LaAl2Ge2 (P-3m1); r2SCAN; shear modulus of elasticity: 39 GPa; Young's modulus (Y): 99 GPa
MgZr8(130) (Cmcm); r2SCAN; specific surface energy: 1.60 J/m^2
Ti2VO4 (C2/m); HSE06; ΔHf: -2.90 eV per atom
GdLuI6 (R3); PBEsol ΔSCF, scaled to measurement; estimated position of the lowest-energy 4f–5d absorption of trivalent cerium: 3.21 eV
α-gallia (R-3c); HSE06; calculated minimum direct band gap: 4.89 eV; mass density: 6.47 g/cm³ [measured: smallest direct gap = 5.3 eV (α (corundum)), density = 6.46 g/cm³ (α)]
Pd9GaSn2 (I4mm), interstitial P atom (P_i); r2SCAN; binding energy of an extra phosphorus atom to the host lattice: -0.50 eV; volume occupied by a single inserted P atom: 32.7 Å3; P-induced change in net cell magnetic moment (one atom added): 0.00 μB
ScAsTe (Pnma); r2SCAN+D4; ΔHf: -1.13 eV per atom
Hf8Ge(CN2)15N2 (P1); r2SCANh; net magnetization: 0.00 Bohr magnetons per atom
Ba4Mn3O10 (Cmce); r2SCAN; V/N: 14.0 Å^3/atom
Ca2ZrTiO6 (P21/m); r2SCAN; mass density: 4.35 g/cm³; energy relative to competing phases: 24 meV/atom; cohesive energy per atom: 6.66 eV per atom
Zn2InSb5 (Cm); r2SCAN+rVV10; ΔHf: 0.09 eV per atom
Hg2SnSe4 (I-4); DD-r2SCANH with spin-orbit coupling; offset of the lowest direct gap above the band gap computed with DD-r²SCANH: 0.00 eV
In2V2O7 (C2/m); r2SCAN+U (remark: the magnetic order is undecided); maximum local moment m_max: 0.87 μB; spontaneous magnetization: 0.16 T; energetic preference for ferromagnetism over the lowest-lying alternative ordering: 0.0 meV per magnetic atom
TaVO4 (I41md); r2SCAN; mass density: 7.42 g/cm³; energy relative to competing phases: -35 meV/atom; cohesive energy per atom: 6.94 eV per atom
Ta3Al2N(211) (P4132); r2SCAN; work function: 3.84 eV
Ce4Pd3Sb8(001) (P-4m2); r2SCAN; specific surface energy: 0.77 J/m^2
Sc2Pt3Si5(011) (Ibam); r2SCAN; work function: 4.46 eV
LaTiN2 (P4/nmm), (001) surface, slab: large; r2SCAN; adsorption energy E_ads of H at the r2SCAN level: -0.70 eV; r2SCAN Ead(OH): -2.258 eV; r2SCAN adsorption energy of H relative to that of OH: 1.55 eV
HoRhSn (P-62m); r2SCAN; V/N: 20.6 Å^3/atom [measured: volume = 20.66 Å³/atom (diffraction)]
MgSb4Te7 (P-3m1); HSE06; calculated bandgap: 0.40 eV
Nb3AlC(150) (Cmcm); r2SCAN; work function: 3.92 eV
HfNb2C2(010) (Immm); r2SCAN+rVV10; specific surface energy: 2.45 J/m^2
K4(CO3)2·3H2O (C2/c); r2SCANh; ΔHf: -1.56 eV per atom
MgTiNi (P4/nmm); r2SCAN; net magnetization: 0.00 Bohr magnetons per atom